| formula | symmetry | system | method | remark | V/N [A^3/atom] | experiment |
|---|---|---|---|---|---|---|
| InAgOS | #156 | - | PBEsol | - | 19.2 | - |
| GaIn2N3 | #44 | - | PBEsol | - | 14.0 | - |
| SiGe | C2/c | - | LDA | - | 21.1 | - |
| CdZnGa4O8 | F-43m | - | GFN1-xTB (tight binding) | - | 11.9 | - |
| Al4GaYN6 | #8 | -0.5% (001) biaxial strain | PBE | - | 11.9 | - |
| Hg3Cu | #225 | - | LDA | - | 18.4 | - |
| Nb2MoCN2 | #187 | - | MACE-MPA-0 (machine-learned potential) | - | 10.9 | - |
| B2PN | #115 | - | MACE-MPA-0 (machine-learned potential) | doubtful: it relaxed to a cell whose proportions differ from the given one's by over 8% | 8.8 | - |
| AlGa6As6Sb | #8 | +0.8% (001) biaxial strain | PBEsol | - | 24.0 | - |
| Ga4PAsSb2 | #6 | uniaxially strained by -2.4% along [100] | PBE+D3 | - | 25.6 | - |
| rock-salt silver monochloride | #225 | - | r2SCAN+D4 | - | 21.0 | volume 21.33 Å³/atom (diffraction) |
| PtPdSi2 | #31 | +2% (001) biaxial strain | PBE | - | 15.5 | - |
| MoGeSi | #107 | -1% (001) biaxial strain | PET-MAD-S 1.6 (machine-learned potential) | - | 13.9 | - |
| Ge2Si5 | Cm | at 3 GPa | GFN1-xTB (tight binding) | - | 21.9 | - |
| TaTiSe2Te2 | #6 | - | PBE | - | 27.3 | - |
| Ta2HfCaO8 | #3 | - | MACE-MPA-0 (machine-learned potential) | - | 12.7 | - |
| Ga2TeS | R-3m | -0.5% biaxial strain in the (10-10) plane | PET-OMat-S (machine-learned potential) | - | 22.3 | - |
| HgPbTe2 | #166 | - | PBE | - | 32.0 | - |
| Co2Mn2O7 | Fdd2 | - | PBE+U | - | 12.7 | - |
| trigonal elemental selenium | #154 | uniaxially strained by -0.75% along [11-20] | PBEsol+D3(BJ) | doubtful: it relaxed to a cell whose proportions differ from the given one's by over 8% | 22.1 | unstrained Se (P3121): volume 26.10 Å³/atom (diffraction) |
| hexagonal WC | P-6m2 | - | PBE | - | 10.5 | volume 10.32 Å³/atom (diffraction) |
| CoNiBe2 | #225 | - | PBEsol | - | 8.5 | - |
| CaH2O2 | #164 | - | r2SCAN+rVV10 | - | 10.5 | volume 10.96 Å³/atom (diffraction) |
| Al2NP | #156 | under 1.5 GPa | LDA | - | 14.5 | - |
| Cu3ZnS4 | P3m1 | - | MACE-MPA-0 (machine-learned potential) | - | 18.6 | - |
| Ni3PtSi4 | #123 | - | r2SCAN | - | 11.8 | - |
| TiZrHfN3 | #156 | uniaxially strained by -1% along [0001] | PBEsol | - | 10.8 | - |
| Sn2Cu3Ag3 | #25 | -2% (001) biaxial strain | PET-OMAD-S (machine-learned potential) | - | 15.8 | - |
| RuHfSr2O6 | #123 | - | PBE | - | 13.3 | - |
| GaCu2Sr | #166 | uniaxially strained by +1% along [0001] | PBEsol | - | 20.5 | unstrained GaCu2Sr (R-3m): volume 20.96 Å³/atom (diffraction) |
| ZnCdCaS3 | #156 | +2% (0001) biaxial strain | PBE | - | 26.3 | - |
| BiK3O3 | #198 | -1.5% (111) biaxial strain | PBEsol | - | 20.4 | - |